Simulation summary

monoclinic Al$_4$P$_2$AsSb (space group Cm, No. 8), (010)-oriented surface, t$_{film}$ = 8.1 Å | PBE+D3(BJ) | calculated band gap 1.12 eV
tetragonal BiSi$_2$TaO$_8$ (space group I-4m2, No. 119) | TPSS | calculated band gap 1.76 eV
h-ScN (space group P63/mmc) | DFT-HSE06 | calculated band gap 1.48 eV; vs experimental value: ScN (Fm-3m): band gap 0.9 eV
cubic RbCdBr$_3$ (space group Pm-3m, No. 221) | rev-vdW-DF2 | calculated band gap 0.66 eV
monoclinic NiAgCu$_2$ (space group P2$_1$/m, No. 11), (010)-oriented surface, t$_{film}$ = 7.9 Å | r2SCAN+rVV10 | calculated band gap 0.00 eV
Zn2PBr (space group P3m1), sheet, 2 layers | DFT-HSE06 | calculated band gap 0.90 eV
LiCl (space group P63mc) | HSE06@PBE | calculated band gap 7.16 eV; vs experimental value: LiCl (NaCl structure, Fm-3m): band gap 9.4 eV
zinc-blende SiGe (space group F-43m, No. 216) | DFT-HSE06 | calculated band gap 1.11 eV; vs experimental value: Si0.5Ge0.5 (alloy, amorphous): optical gap 1.43 eV (film, hydrogenated a-Si,Ge:H, about 50 at.% Ge, magnetron sputtered, Tauc plot)
monoclinic KO$_3$Cl, (010)-oriented surface, t$_{film}$ = 8.4 Å | DFT-PBEsol | calculated band gap 5.04 eV; vs experimental value: bulk KO3Cl (P21/m): band gap 8.0 eV (reflection and photoemission yield spectra)
tetragonal Sr$_2$ZrTiO$_6$ (space group I4/m, No. 87) | LDA+U | calculated band gap 3.06 eV
tetragonal KLaTiO$_4$ (space group P4/nmm, No. 129), (100)-oriented surface, t$_{film}$ = 7.6 Å | DFT (LDA) | calculated band gap 2.87 eV; vs experimental value: bulk KLaTiO4 (P4/nmm): band gap 4.09 eV (powder)
SrScSi4 (space group I-4m2) | r2SCAN+rVV10 | calculated band gap 0.00 eV
CsPbBrCl2 (space group P4/mmm) | GW (G₀W₀@PBEsol) | calculated band gap 2.40 eV; vs experimental value: CsPbBrCl2 (alloy, Pnma): band gap 2.88 eV
rock-salt PbS, (001)-oriented surface, t$_{film}$ = 9.0 Å | DFT-HSE06 | calculated band gap 1.54 eV; vs experimental value: bulk PbS (Fm-3m): band gap 0.4 eV (298 K)
hexagonal Gd$_2$O$_3$, (0001)-oriented surface, t$_{film}$ = 17.5 Å | DFT-PBEsol | calculated band gap 3.00 eV; vs experimental value: bulk Gd2O3 (cubic, Ia-3): band gap 5.4 eV
cubic Ga$_4$SbP$_3$ (space group P-43m, No. 215) | DFT-PBE | calculated band gap 0.38 eV
monoclinic Ga$_3$InP$_4$ (space group Cm, No. 8) | DFT-PBE | calculated band gap 0.87 eV
monoclinic Cd$_6$Hg$_2$MgZnTe$_{10}$ (space group Pm, No. 6) | PBE0@PBE | calculated band gap 1.62 eV
monoclinic Ga$_3$AlN$_2$P$_2$ (space group Cm, No. 8), (010)-oriented surface, t$_{film}$ = 5.3 Å | DFT-r2SCAN | calculated band gap 1.23 eV
wurtzite AlN (space group P6$_3$mc, No. 186), (10-10)-oriented surface, t$_{film}$ = 8.1 Å | BLYP | calculated band gap 2.74 eV; vs experimental value: bulk AlN (wurtzite, P63mc): band gap 5.9 eV (300 K)
AlSb, slab model of the (100) surface, approximately 14 Å thick | PW91 | calculated band gap 0.00 eV
alpha-quartz SiO$_2$, (0001)-oriented surface, t$_{film}$ = 9.1 Å | DFT-HSE06 | calculated band gap 5.37 eV; vs experimental value: bulk SiO2 (quartz, P3121): band gap 9.0 eV (approximate)
monoclinic WMoS$_2$Se$_2$ (space group Pm, No. 6), isolated sheet, number of layers: 1 | HSE06@PBE | calculated band gap 2.13 eV; vs experimental value: WMoS2Se2 (alloy, P63/mmc): optical gap 1.74 eV (nanostructure, UV-Vis absorbance)
triclinic Al$_5$InWO$_{12}$ (space group P1, No. 1) | HSE06@PBE | calculated band gap 4.73 eV